DFT results

formula, symmetry, system, method, remark, result, measured
BiSn, #44, "neutral missing tin atom (v_Sn), (100) biaxial strain ε = +2.4%, 32-atom cell, Sn-rich limit", GGA-PBE, doubtful: it includes the strain energy of another functional's geometry, formation energy 0.34 eV, -
Ge₂Si, #12, -, GGA-PBE, -, volume 22.7 Å³/atom, -
TlMo₃Te₃, #176, "(0001) surface plane, 11.4-Å-thick slab", MACE-MPA-0 (machine-learned potential), -, surface energy 0.64 J/m2, -
Al₂SbAs, #99, "2D sheet, 4-layer-thick film", PBE+D3(BJ), doubtful, work function 4.29 eV, -
NaNCO, #160, "(112̄0) surface plane, 3.5-Å-thick slab", GGA-PBE, -, calculated band gap 5.01 eV, -
Ti2Zn3Rh3, Fmmm, -, GGA-PBEsol, doubtful: the cell and its end members may not have kept one structure, energy of mixing from TiRh3 and TiZn3 in the Pm-3m structure -94.17 meV/atom, -
ZnHgSSe, #156, "(112̄0) surface plane, 4.0-Å-thick slab", PW91, doubtful: it includes the strain energy of another functional's geometry, surface energy 0.08 J/m2, -
rock-salt NaBr, #225, "(110) surface plane, 10.5-Å-thick slab", AM05, -, surface energy 0.27 J/m2, "NaBr (Fm-3m): surface energy = 0.178 J/m² ((001) face, extrapolated to 0 K, cleavage or contact angle)"
NiCo₂Si₆, #139, -, GGA-PBE, -, formation energy -0.45 eV/atom, -
SnIrO₄, #65, "(100) surface plane, 10.0-Å-thick slab", SevenNet-l3i5 (machine-learned potential), -, surface energy 1.35 J/m2, -
AlGaCu₂O₄, #12, +2.4% biaxial strain in the (101̄0) plane, HSE03, -, calculated widest gap near the Fermi level 2.355 eV; calculated gap between filled and empty levels 2.355 eV, "unstrained CuAl0.5Ga0.5O2 (alloy, R-3m): band gap = 2.84 eV (optical absorption)"
AlYO₃, #167, "(112̄0) surface plane, 10.5-Å-thick slab", r²SCAN, -, electron affinity 2.05 eV, -
alpha-Ti, -, "(112̄0) surface plane, 5.8-Å-thick slab", GGA-PBEsol, doubtful, density of states within about 0.2 eV of the Fermi level 1.219 states/eV per atom, -
ReW₄, #12, "(100) surface plane, 6.5-Å-thick slab", EAM (force field), -, surface energy 2.93 J/m2, -
Sb₄SeS₃Te₂, #6, -, PET-OMat-S+D3(BJ) (machine-learned potential), -, formation energy -0.27 eV/atom, -
NbTaLiNaO₆, #146, -, GGA-PBE, -, transverse speed of sound in a polycrystal 3.045 km/s; elastic Debye temperature 442.7 K, -
MoW₃Se₆Te₂, #156, -, rev-vdW-DF2, -, lattice constant a 3.360 Å; lattice constant c 26.64 Å, -
PtS₂, #164, "2D sheet, 4-layer-thick film", HSE, -, calculated band gap 0.91 eV, "PtS2 (1T layered, P-3m1): band gap = 1.03 eV (few layers, film, 3.8 nm, 77 K, STS)"
Mg3ZnO4, P4/mmm, "(110) surface, 8.5 Å film", GGA-PBEsol, -, mean distance to the nearest neighbour 2.097 Å; distance between the film's outermost nuclei 6.479 Å; shortest distance between two atoms 2.078 Å, -
SnO, Pmn21, "sheet, 3 layers", rev-vdW-DF2, -, cleavage energy 0.31 J/m2, -
ReSTe, #216, "(001) surface plane, 5.0-Å-thick slab", GGA-PBEsol, -, mean distance to the nearest neighbour 2.445 Å; distance between the film's outermost nuclei 3.316 Å; shortest distance between two atoms 2.297 Å, -
Ge2SbGaTe5, P3m1, "Bi substituting for Sb, 1 in 4", vdW-DF2, doubtful: it includes the strain energy of another functional's geometry, substitution energy -0.39 eV, -
SnLiCl₃, #161, "neutral antisite lithium on the tin sublattice (Li_Sn), 30-atom host supercell, chemical potentials taken from the elemental phases", GGA-PBE, doubtful, formation energy -0.48 eV, -
Ru₅W₄Ti, #123, -, optB88-vdW, -, density of states within about 0.4 eV of the Fermi level 0.881 states/eV per atom, -